Simulation summary

Bi₂Ga₄AsSb (space group #156) | GGA-PBEsol (remark: without LO-TO splitting) | highest-frequency Γ mode without LO–TO splitting 236 cm-1
MnP-type palladium monosilicide, -1% (001) biaxial strain | GGA-PBEsol | mean atomic volume 14.4 Å³ per atom; vs measured: unstrained PdSi (Pnma): volume 14.51 Å³/atom (diffraction)
magnesium metagermanate (MgGeO₃) (space group #12) | GW (G0W0 from r²SCAN) | calculated E_g^dir 5.684 eV; vs measured: MgGeO3 (Pbca): optical gap 5.68 eV (polycrystal, 295 K, diffuse reflectance)
In₂Au₄AsBi (space group #139) | r²SCAN | mean atomic volume 22.8 Å³ per atom
ZnCdTl₂F₆ (space group #123), +1.2% (001) biaxial strain | GGA-PBEsol | average ε_∞ 3.372 | directionally averaged long-wavelength refractive index 1.836 | n_e − n_o 0.009 | minimum optical phonon frequency ω_min at the Γ point (imaginary modes negative) -25.71 cm-1
Tl₃K₂CsI₆ (space group #8) | GGA-PBEsol | B_0 14 GPa
AgLaNa₂I₆ (space group #164) | HSE (remark: doubtful) | orientationally averaged effective hole mass (harmonic average) 2.724 m_0
Ge₂S₃Se (space group #6), +2% (100) biaxial strain | B1WC | calculated E_g^dir 1.278 eV